Calculated properties

Task: estimate the HSE06 hybrid DFT result for BaS3 (space group P-421m) (+1.5% biaxial strain in the (001) plane, other dimensions held).
Answer: calculated direct band gap 2.508 eV, elastic strain energy 2.838 meV/atom and mean in-plane stress σ_∥ (positive = tensile) 1.296 GPa
As measured, BaS3 (P-421m) has an optical gap of 2.6 eV (give or take 0.1, at room temperature, from a Tauc plot of transmittance, on a polycrystalline film).

Task: estimate the GW (G0W0@HSE06) result for CdS (space group #136) (-3.6% strain along the [110] axis, no transverse cell relaxation).
Answer: calculated direct band gap 2.599 eV
In the lab, unstrained CdS (wurtzite, P63mc) shows a band gap of 2.42 eV (at Γ).

Task: estimate the TASK result for CaMgSeS (space group #38) (under uniaxial strain of -3.6% in the [010] direction).
Answer: calculated direct band gap 4.182 eV

Task: estimate the GW (G0W0@r²SCAN) result for BeZnTe2 (space group Pmn21).
Answer: calculated direct band gap 2.850 eV

Q: What does HSE06 hybrid DFT give for Cu2HgTiTe4 (space group #121)?
A: The calculated direct band gap is 0.948 eV.

Q: What does HSE06 hybrid DFT give for Al7P4Sb3 (space group R3m)?
A: The calculated direct band gap is 1.133 eV.

Task: estimate the LC-ωPBE result for Li2MgZnBi2 (space group P-4m2) (on the lattice of Li2MgZnSb2).
Answer: calculated direct band gap 4.668 eV

Q: What does CAM-B3LYP give for B2PSb (space group #160) (under uniaxial strain of +1.5% in the [0001] direction)?
A: The calculated direct band gap is 5.034 eV.

Q: What does HSE06+D3 give for PF5 (space group #194) (at 1.5 GPa)?
A: The calculated direct band gap is 10.16 eV.

Task: estimate the DD-PBE0 result for MgHgS2 (space group #115).
Answer: calculated direct band gap 2.128 eV

Task: estimate the HSE06+D3 result for F (space group #166) (at 3 GPa).
Answer: calculated direct band gap 5.660 eV

Task: estimate the HSE06 hybrid DFT result for NaMgBN2 (space group I-4m2).
Answer: calculated direct band gap 3.976 eV

Task: estimate the HSE06 hybrid DFT result for RbCa2Cl5 (space group #71) (at 6 GPa).
Answer: calculated direct band gap 6.031 eV

Q: What does GW (G0W0@r²SCAN) give for Cs2Mg2PSb (space group #99)?
A: The calculated direct band gap is 2.053 eV.

Task: estimate the HSE06 hybrid DFT result for Cd4S3Te (space group #8) (under uniaxial strain of -0.5% in the [100] direction).
Answer: calculated direct band gap 1.309 eV, elastic strain energy 0.103 meV/atom and axial stress under uniaxial loading (tensile positive) -0.240 GPa

Q: What does HSE06 hybrid DFT give for FrHO (space group #36)?
A: The calculated direct band gap is 4.552 eV.

Task: estimate the HSE03 result for B3Al2As4Sb (space group #160).
Answer: calculated direct band gap 0.780 eV and m_h* (harmonic average over directions) 0.296 m_e

Q: What does HSE06 hybrid DFT give for SrSbBiO6 (space group #149) (under uniaxial strain of -1.5% in the [11-20] direction)?
A: The calculated direct band gap is 3.501 eV.

Task: estimate the TM result for 2H-YCuO2 (shear strain of +1.2% between the [11-20] and [1-100] directions).
Answer: calculated direct band gap 2.687 eV

Q: What does HSE06 hybrid DFT give for InAl3P2Sb2 (space group #8) ((001)-plane biaxial strain: +2%)?
A: The calculated direct band gap is 1.698 eV, the elastic strain energy is 7.422 meV/atom and the mean in-plane stress σ_∥ (positive = tensile) is 2.268 GPa.

Q: What does HSE06 hybrid DFT give for BaLa2O4 (space group #227)?
A: The calculated direct band gap is 4.858 eV, the m_h* (harmonic average over directions) is 1.230 m_e, the isotropic shear modulus μ (Hill approximation) is 31.14 GPa, the Young's modulus (Voigt–Reuss–Hill average) is 84.13 GPa, the elastic modulus C11 is 122.0 GPa and the elastic modulus C12 is 79.95 GPa.

Q: What does HSE06 hybrid DFT give for Pb4S3Se (space group #139)?
A: The calculated direct band gap is 0.767 eV.

Q: What does OFR2 give for PbMg2S2Se (space group #36)?
A: The calculated direct band gap is 2.265 eV.

Q: What does r²SCAN50 give for Cs2CaCdBi2 (space group #115)?
A: The calculated direct band gap is 2.654 eV.